DFT results

When cubic perovskite PbTiO₃ is calculated with GW (G0W0 from LDA), the calculated band gap E_g is 2.81 eV.
We ran PBEsol on TiTaNbCo₉ in No. 99 (+1.6% biaxial strain in the (100) plane) and found that its DOS within ~0.4 eV of E_F is 1.275 states/eV per atom.
We ran PBE+D3(BJ) on InGa₃Se₄ in No. 156 and found that its formation energy from the elements is -0.52 eV/atom.
When delta-AuSn in No. 194 (-2% uniaxial strain along [11-20]) is calculated with PET-MAD-S 1.6 (machine-learned potential), the lowest optical-branch frequency at the BZ center (negative for an imaginary mode) is 43.02 cm^-1.
Measurements on HgTe (F-43m) find a shear modulus of 14.6 GPa (290 K, Hill average from single-crystal stiffnesses), a Young's modulus of 39.4 GPa (290 K, Hill average from single-crystal stiffnesses), a C11 of 54.8 GPa (zincblende, 290 K), a C12 of 38.1 GPa (zincblende, 290 K), a C44 of 20.5 GPa (zincblende, 300 K) and a Poisson's ratio of 0.344 (isotropic average of measured elastic constants). We ran MACE-MPA-0 (machine-learned potential) on coloradoite (HgTe) and found that its G_Hill is 14.54 GPa, its modulus of elasticity (Hill average) is 38.69 GPa, its elastic tensor component C11 is 49.33 GPa, its elastic tensor component C12 is 32.47 GPa, its elastic tensor component C44 is 20.94 GPa and its isotropic Poisson ratio (VRH) is 0.331.
When In₂GaAlSb₄ in No. 8 is calculated with PBE+D3, the volume per atom is 32.8 A^3/atom.
When BaZrTe₃ in No. 62 is calculated with PBEsol, the formation energy from the elements is -1.24 eV/atom.
When PbZnTe₂ in No. 187 is calculated with PBE+D3(BJ), the a-axis lattice constant is 4.329 Å, the c is 17.89 Å, the ρ is 6.036 g/cm^3, the ⟨d_NN⟩ is 2.788 Å, the minimum distance from Zn to its nearest neighbors is 2.563 Å and the longest Zn–neighbour distance in the first coordination sphere is 2.563 Å.